HSE06 run on tetragonal PdCaCl4 in I4/mcm, at the lattice parameters of CaCuCl4 finished: calculated bandgap = 2.4 eV
GGA-PBEsol run on tetragonal Ru2CeSi2 in I4/mmm finished: calculated bandgap = 0.0 eV; vs measured: band gap = 0 eV (a metal, no gap)
LDA run on tetragonal CO2 in P4_2/mnm, under an applied pressure of 1 GPa (remark: doubtful: the pseudopotential, basis or grid may have caused an error) finished: calculated bandgap = 6.9 eV
LDA run on Ca3SiO in Pnma, at 1.5 GPa finished: calculated bandgap = 0.0 eV; vs measured: Ca3SiO (Pnma) at ambient pressure: band gap = 0.87 eV (powder, diffuse reflectance)
HSE03 run on Sc4Ag2CuAl in R-3m finished: calculated bandgap = 0.0 eV
HSE06 run on monoclinic ZrGeO4 in C2/m finished: calculated bandgap = 5.6 eV
revM06 run on MgGaF5 in C2/c finished: calculated bandgap = 10.2 eV
SCAN run on tetragonal AlIn3As2Sb2 in P-4m2, +3.6% strain along the [100] axis, no transverse cell relaxation finished: calculated bandgap = 0.0 eV